DFT results

Q: What does DFT (r2SCAN) give for Ni2Re3Mn3Y4Si8 (space group #121)?
A: The crystallographic density D_x is 7.223 g cm⁻³, the average nearest-neighbor distance is 2.532 angstrom, the length of lattice vector a is 5.623 angstrom, the unit-cell parameter c is 20.66 angstrom, the mean interatomic distance between manganese and its 4 nearest neighbouring atoms is 2.426 angstrom and the mean interatomic distance between rhenium and its 4 nearest neighbouring atoms is 2.410 angstrom.

Q: What does N12 give for an Al substitutional on Ga in Ga2Sc6N (space group #225) (substituted fraction x = 1/8)?
A: The N(E) within ~0.4 eV of E_F is 0.859 states/eV per atom.

Q: What does DFT-PBEsol give for a (11-20)-oriented surface of ordered Mg0.5Hg0.5Te (space group #156) (9.2 Å thin film)?
A: The surface energy γ is 0.24 J/m^2.

Q: What does DFT-PBEsol give for a (10-10)-oriented surface of La2GdO3 (space group #164) (6.1 Å thin film)?
A: The N(E) within ~0.2 eV of E_F is 0.599 states/eV per atom and the spin polarisation in the vicinity of the Fermi level is -17.29 %.

Task: estimate the DFT-PBEsol result for Y2SnN (space group P63/mmc).
Answer: N(E) within ~0.4 eV of E_F 0.342 states/eV per atom

Q: What does DFT (r2SCAN) give for ScPd2Ga (space group Fm-3m)?
A: The cell volume per atom is 15.9 A^3/atom.
In experiments on ScPd2Ga (Fm-3m), the volume is 15.97 Å³/atom (diffraction).

Q: What does DFT-PBEsol give for a (100) film of TaNb2W2Mo (about 10 Å thick (on the ordered crystal's own axes), with Al for the outermost Mo)?
A: The electron work function is 3.86 eV.

Task: estimate the r²SCAN+SOC result for a (110)-oriented surface of Mo2V9 (space group #12) (11.9 Å thin film).
Answer: computed energy band gap 0.00 eV

Task: estimate the r²SCAN+rVV10 result for a sheet of CrAlSe3 (space group P21/m) (1 layer).
Answer: CBM effective mass 0.94 m_e

Task: estimate the DFT-PBEsol result for In2ZnLa3 (space group #164).
Answer: E_form -0.42 eV atom⁻¹

Task: estimate the DFT-PBEsol result for a neutral Co vacancy in CaCo3B2 (space group P6/mmm) (36-atom cell).
Answer: N(E) within ~0.4 eV of E_F 0.523 states/eV per atom

Task: estimate the DFT-PBEsol result for a Te substitutional on At in In2AgPo3At (space group #1) (substituted fraction x = 1/4).
Answer: computed energy gap between occupied and unoccupied states 0.000 eV